Simulation summary

r²SCAN+rVV10 predicts that antimony-121 Mössbauer spectra of AtSbTe (No. 156) has an isomer shift at Sb nuclei (InSb standard) of -6.86 mm/s, an electric quadrupole interaction parameter eQV_zz for antimony of -0.34 mm/s, a V_zz(Sb) of 0.77 ×10²¹ V/m² and a η of the EFG at Sb of 0.00.
r2SCAN gives In4La5 (No. 12) a worst-axis ρ_0λ of 53.0 ×10⁻¹⁶ Ω m² and a current spin polarisation P of 40 %.
r²SCAN+U predicts that GaTiF5 (C2/c) has an energy separation ΔE to the next valence band of 0.72 eV.
r²SCAN+rVV10 predicts that C9H13N3O4 (P-1) has a N 2p orbital occupancy per atom of 3.8 and an occupied N 2p band center relative to the valence band maximum of -5.19 eV.
r2SCAN gives rubidium copper trichloride (No. 15) a V/N of 25.9 A^3/atom. As measured, RbCuCl3 (Pbcn) has a volume of 25.63 Å³/atom (diffraction).
r2SCAN predicts that TiAgAl6 (P-6m2) has an energy width ΔE of the hyperbolic window of 0.00 eV and a mean ε2 over 800–2500 nm (interband only, no Drude term) of 53.
HSE06 gives ordered Cs0.5Na1.5U2MoO10 (No. 2) a calculated energy band gap of 3.66 eV.
r2SCAN gives CrMn4Nb (No. 216) a mean Bader atomic volume of niobium of 16.2 Å3, a mean Bader atomic volume of chromium of 13.5 Å3 and a mean Bader atomic volume of manganese of 13.7 Å3.